| Formula | Symmetry | Case | expt. | Method | Remark | Result |
|---|---|---|---|---|---|---|
| Be3N2 | P63/mmc, hexagonal | - | Be3N2 (Ia-3): band gap 3.8 eV (film, ellipsometry) | hybrid DFT (HSE06) | - | calculated E_gap 4.65 eV |
| ordered BeZn0.5Cd0.5Se2 | Pm, monoclinic | - | - | sX-LDA | - | calculated minimum direct band gap 2.545 eV |
| Al2Cu3AgNi | Cm, monoclinic | - | - | BEEF-vdW | doubtful: it relaxed to a cell whose proportions differ from the given one's by over 8% | mean density of states in a window of roughly ±0.4 eV centred on E_F 0.338 states/eV per atom; mixing energy relative to Ag2Cu3Al2 and Ni2Cu3Al2 in the C2/m structure 13.56 meV per atom |
| TaAg3Se4 | P-43m, cubic | - | - | DFT-PBEsol | - | volume 28.5 Å³/atom |
| CrCu2S4 | I-42m, tetragonal | - | - | rev-vdW-DF2+U | - | electron effective mass 1.76 m_0 |
| Mn2Sr2OSe2F2 | I4/mmm, tetragonal | - | - | PBEsol+SOC | - | largest on-site spin moment 4.164 Bohr magnetons; largest orbital moment magnitude on any atom 0.001 Bohr magnetons |
| GaPd2Mg | Fm-3m, cubic | - | - | DFT (r2SCAN) | - | volume 14.9 Å³/atom |
| Al8NiCu3 | Pm-3m, cubic | - | - | DFT (LDA) | - | volume 15.1 Å³/atom |
| Au2Al | Fm-3m | - | - | DFT (r2SCAN) | - | lattice parameter a 6.039 angstrom; theoretical density 12.70 g/cm3; average nearest-neighbour interatomic distance 2.615 angstrom |
| PtRuZrSc | F-43m, cubic | - | - | DFT-PBEsol | - | lowest zone-center optical phonon frequency (negative if imaginary) 111.4 cm-1 |
| LuRb3Br4Cl2 | P-1, triclinic | - | - | DFT-PBEsol | doubtful | harmonic mean of the directional hole effective masses 4.241 m_0 |
| HgCaF4 | P4/nmm, tetragonal | (2+2) SL | - | PET-MAD-S 1.6 (machine-learned potential) | - | volume 13.9 Å³/atom |
| TiK2H6 | P-62m, hexagonal | in the K2HfH6 lattice | - | hybrid DFT (HSE06) | - | calculated E_gap 3.74 eV |
| Mo3S3Se2Te | Cm, monoclinic | +0.75% (001) biaxial strain | - | rVV10 | - | volume 21.0 Å³/atom |
| RhScLiP | F-43m, cubic | - | - | DFT-PBEsol | - | static dielectric constant 27.5 |
| RhAg2RbF6 | R-3, rhombohedral | ε_biax = +1.6% in the (11-20) plane, all other strains zero | - | r2SCANh | - | calculated minimum direct band gap 3.391 eV |
| ordered ZnS0.2Se0.8 | I-4m2, tetragonal | - | - | PET-MAD-S 1.6 (machine-learned potential) | - | C44 41.72 GPa; ν (Hill average) 0.291; polycrystalline longitudinal sound velocity 4.536 km/s; polycrystalline transverse sound velocity 2.464 km/s; elastic Debye temperature θ_D 291.7 K |
| wolframite-type NbGaO4 | - | - | - | DFT (r2SCAN) | - | electron effective mass 1.08 m_0 |
| SnNbTa | I4mm, tetragonal | - | - | rVV10 | - | ΔH_f -0.03 eV/atom |
| ScRhPtPd | Pmmm | - | - | DFT-PBEsol | - | volume 15.1 Å³/atom |
| Ag7Pd | Fm-3m, cubic | - | - | HISS | - | mean density of states in a window of roughly ±0.2 eV centred on E_F 0.199 states/eV per atom |
| AlAuFeTa | F-43m, cubic | - | - | DFT (r2SCAN) | not the ground state | total magnetic moment per atom 0.42 μ_B/atom |
| CuLuO2 | P63/mmc, hexagonal | -1.5% (10-10) biaxial strain | - | DFT (r2SCAN) | - | cell length c 11.21 angstrom; theoretical density 7.899 g/cm3; average nearest-neighbour interatomic distance 1.900 angstrom; shortest Lu nearest-neighbour distance 2.212 angstrom; maximum first-shell Lu–neighbour separation r_max 2.231 angstrom; perpendicular strain ε_⊥ along the (10-10) normal 1.291 % |
| PdMnO4 | P-1, triclinic | - | - | r2SCAN+rVV10 | - | ΔH_f -1.22 eV/atom |
| Cs2TeO4 | I-42m | - | - | SCAN+rVV10 | doubtful | harmonic mean of the directional hole effective masses 7.625 m_0 |
| GaCsTe2 | C2/c, monoclinic | - | - | DFT (r2SCAN) | - | volume 42.0 Å³/atom |
| Sc7ZrSb4 | I-42m, tetragonal | - | - | PET-OMat-S (machine-learned potential) | - | lowest zone-center optical phonon frequency (negative if imaginary) 85.90 cm-1 |
| RhZnTlI6 | P312, trigonal | - | - | r2SCAN+D3(BJ)-ATM+SOC | - | volume 36.5 Å³/atom |
| SnGaMn | I4mm, tetragonal | - | - | DFT (r2SCAN) | - | volume 18.5 Å³/atom |
| SrZnO2 | R-3m | - | SrZnO2 (Pnma): band gap 3.95 eV (nanostructure, optical absorption edge) | LC-ωPBE | - | calculated E_gap 9.20 eV |
| GaBi3Se6 | R3m, rhombohedral | in the Bi3InSe6 lattice | - | HSE06+D3(BJ) | - | calculated minimum direct band gap 0.678 eV |
| Ir5Ni | P4/mmm | - | - | hybrid DFT (HSE06) | - | lowest zone-center optical phonon frequency (negative if imaginary) 83.62 cm-1 |